First-principles data

[hybrid DFT (HSE06)] ZrTiFeNiSb2 [R3m]: theoretical smallest direct band-gap energy E_g,dir = 1.57 eV, theoretical SOC-corrected band gap = 1.44 eV
[hybrid DFT (HSE06)] orthorhombic BaNb2O6 [Pmma]: theoretical smallest direct band-gap energy E_g,dir = 3.95 eV, density ρ = 5.53 g cm⁻³, E_hull (compound itself excluded from the hull) = 35 meV per atom; vs observed: BaNb2O6 (phase not stated): density = 5.44 g/cm³; BaNb2O6 (C2221): band gap = 3.84 eV (powder, diffuse reflectance)
[hybrid DFT (HSE06)] cubic perovskite RbTaO3: theoretical smallest direct band-gap energy E_g,dir = 3.93 eV, theoretical SOC-corrected band gap = 3.32 eV
[hybrid DFT (HSE06)] tetragonal Sr3As2O [P4/mbm]: theoretical smallest direct band-gap energy E_g,dir = 1.69 eV, theoretical SOC-corrected band gap = 1.22 eV
[hybrid DFT (HSE06)] Be2SnSiAs4 [Pc]: theoretical smallest direct band-gap energy E_g,dir = 1.43 eV, theoretical SOC-corrected band gap = 0.95 eV
[hybrid DFT (HSE06)] AgCuZnSiS4 [Pna21]: theoretical smallest direct band-gap energy E_g,dir = 2.90 eV, theoretical SOC-corrected band gap = 2.89 eV, density ρ = 4.15 g cm⁻³, E_hull (compound itself excluded from the hull) = -1 meV per atom
[hybrid DFT (HSE06)] orthorhombic Mg3Sc7N9 [Amm2]: theoretical smallest direct band-gap energy E_g,dir = 0.55 eV
[hybrid DFT (HSE06)] orthorhombic Na2TiO3 [Cmc2_1]: theoretical smallest direct band-gap energy E_g,dir = 5.93 eV
[rev-vdW-DF2] triclinic BiTcO5 [P-1]: theoretical smallest direct band-gap energy E_g,dir = 1.99 eV
[hybrid DFT (HSE06)] Lu2Ge2O7 [C2/m]: theoretical smallest direct band-gap energy E_g,dir = 5.74 eV, theoretical SOC-corrected band gap = 5.74 eV, density ρ = 6.71 g cm⁻³, E_hull (compound itself excluded from the hull) = -24 meV per atom
[hybrid DFT (HSE06)] orthorhombic RbLiO [Pnma]: theoretical smallest direct band-gap energy E_g,dir = 3.90 eV, theoretical SOC-corrected band gap = 3.85 eV
[hybrid DFT (HSE06)] monoclinic Hf17TiO19N11 [Cm]: theoretical smallest direct band-gap energy E_g,dir = 3.11 eV, theoretical SOC-corrected band gap = 3.07 eV
[hybrid DFT (HSE06)] K6ZnAs2Te [R-3m]: theoretical smallest direct band-gap energy E_g,dir = 1.69 eV, theoretical SOC-corrected band gap = 1.61 eV
[r2SCAN+rVV10] tetragonal CdAl2SiAs4 [I-42m]: theoretical smallest direct band-gap energy E_g,dir = 1.78 eV
[r2SCANh] monoclinic Y11Ga20AlO48 [C2]: theoretical smallest direct band-gap energy E_g,dir = 4.88 eV, density ρ = 5.74 g cm⁻³, E_hull (compound itself excluded from the hull) = 29 meV per atom
[hybrid DFT (HSE06)] tetragonal VF5 [P-4]: theoretical smallest direct band-gap energy E_g,dir = 4.87 eV